Calculated properties

Within PBEsol, trigonal In3Ga3N4As2 (P3m1, #156) is found to have a calculated band gap Eg of 0.00 eV. Within optB88-vdW, trigonal Sb2Te2ClI (P3m1, #156) is found to have a harmonic average of the effective mass of holes over crystal directions of 0.584 m_e. Within PBEsol, trigonal Na2CuCl3 (P-3m1, #164) (under 12 GPa) is found to have a volumetric change of -17.80 %. Within HSE06, tetragonal InAlSb2 (I-42d, #122) ((001)-plane biaxial strain: +3%, cell clamped out of plane) is found to have a calculated Eg (direct) of 0.681 eV. Within r2SCAN, tetragonal WAs (I4_1md, #109) (remark: without LO-TO splitting) is found to have a maximum zone-center phonon frequency (no LO-TO splitting) of 282 cm-1. L12 NbZn3 was studied in PBEsol, where its N(E) within ~0.2 eV of EF equals 0.340 states/eV per atom, its average Fermi velocity equals 5.555 10⁵ m/s, its Hill shear modulus equals 80.90 GPa, its Young's modulus (Voigt–Reuss–Hill average) equals 203.3 GPa, its C11 equals 217.3 GPa and its C12 equals 100.2 GPa. trigonal tellurium was studied in PBE+D3(BJ), where its C44 equals 47.61 GPa, its Hill-averaged Poisson ratio equals 0.231, its isotropic aggregate VP equals 3.223 km s⁻¹, its aggregate shear-wave velocity VS equals 1.906 km s⁻¹ and its Debye temperature (elastic) equals 197.9 K. In experiments on it, the C44 is 31.8 GPa (single crystal), the Poisson's ratio is 0.33 (hexagonal), the longitudinal speed of sound is 2610 m/s, the transverse speed of sound is 1.41 km/s (polycrystal, 98% dense, ultrasonic pulse-echo) and the Debye temperature is 153 K (trigonal). Within PBE, Hf2TiVO8 (P-42m) is found to have an atomic volume of 10.5 A^3/atom. Within PBEsol, hexagonal TiSiC2 (P6_3mc, #186) (under biaxial strain of -3% in the (0001) plane) (remark: without LO-TO splitting) is found to have a maximum zone-center phonon frequency (no LO-TO splitting) of 817 cm-1. trigonal Co3Cu (P-3m1, #164) (under biaxial strain of +1.5% in the (11-20) plane) was studied in PBEsol (remark: doubtful), where its E_strain equals 5.877 meV/atom. hexagonal titanium monoarsenide (P6_3/mmc, #194) (P63/mmc before relaxation) was studied in PET-OMat-S (machine-learned potential), where its E_f equals -0.91 eV per atom. CuAu-ordered InGaSb2 was studied in LDA (remark: doubtful: the k-mesh, or the interpolation on it, may be too coarse), where its Hill shear modulus equals 23.86 GPa, its Young's modulus (Voigt–Reuss–Hill average) equals 61.85 GPa, its C11 equals 82.20 GPa, its C12 equals 30.22 GPa, its Hill-averaged Poisson ratio equals 0.296 and its Vickers hardness (empirical model) equals 3.603 GPa. hexagonal gallium mononitride was studied in PBE+D3, where its calculated band gap Eg equals 1.71 eV. When it is measured, the band gap is 3.5 eV (wurtzite). orthorhombic SiSn (Amm2, #38) was studied in r2SCAN, where its calculated band gap Eg equals 0.00 eV. hexagonal LaRu3Si2 (P6/mmm, #191) was studied in PBEsol, where its lattice parameter a equals 5.622 Å, its unit-cell parameter c equals 3.579 Å, its mass density equals 8.446 g/cm3 and its average distance from each atom to its closest neighbor equals 2.554 Å. When LaRu3Si2 (P6/mmm) is measured, a = 5.676, c = 3.558 Å (powder XRD at room temperature). Within PBEsol, rhombohedral AuGaSn2O6 (R3, #146) is found to have an E_f of -1.30 eV per atom.